Computed values

Sc₂Mn₂Ni₃Ru in Fmmm by hybrid DFT (HSE06) → DOS within ~0.2 eV of E_F 0.142 states/eV per atom, electron spin polarization in an energy window around E_F 67.16 %, highest spin moment of any atom 4.200 μ_B
Ag₄Al₄S₅O₃ in P1 by DD-RSH-CAM → computed E_g 2.80 eV
RbKAgAs in P2₁/m by rev-vdW-DF2 → average volume per atom 31.4 A^3/atom
LaGa₆Al in P4/mmm by DFT (r2SCAN) → enthalpy of formation -0.35 eV per atom
B2NP in P-4m2 by PET-OMat-S (machine-learned potential) → minimum optical phonon frequency ω_min at the Γ point (imaginary modes negative) 254.3 cm⁻¹, κ_l,avg (300 K) 77.00 W/(m·K), phonon thermal conductivity perpendicular to the c-axis at 300 K 83.45 W/(m·K), c-axis lattice thermal conductivity at 300 K 64.09 W/(m·K), average lattice thermal conductivity of the isotopically pure crystal at 300 K 81.25 W/(m·K)
KGeAs in P6₃mc by HSEsol → computed minimum direct band gap 0.822 eV
SrC₂ in P4₂/mnm by vdW-DF3-opt1 → computed minimum direct band gap 2.421 eV
Ba₂AuCu in P4/mmm by DFT-LDA (remark: doubtful) → avg. Fermi velocity v_F 4.197 10⁵ m/s
zinc-blende AlP in F-43m by DFT (r2SCAN) → average electronic part of the relative permittivity 7.325, κ_l,avg (300 K) 104.6 W/(m·K), average lattice thermal conductivity of the isotopically pure crystal at 300 K 104.6 W/(m·K), n_∞ (orientational average) 2.707, extraordinary minus ordinary refractive index 0.000; vs experiment: electronic permittivity = 7.54, thermal conductivity = 90 W/(m K) (zincblende, 298 K), refractive index = 3 (zincblende, at 500 nm)
SrNa₂SiTe₄ in I4̄2m by PET-OMat-S (machine-learned potential) → enthalpy of formation -0.81 eV per atom
Y2PtP in Amm2 by PET-OMat-S (machine-learned potential) → average volume per atom 21.7 A^3/atom
BeZn3O4 in P-4m2 by MACE-MPA-0+D3(BJ) (machine-learned potential) → minimum optical phonon frequency ω_min at the Γ point (imaginary modes negative) 87.28 cm⁻¹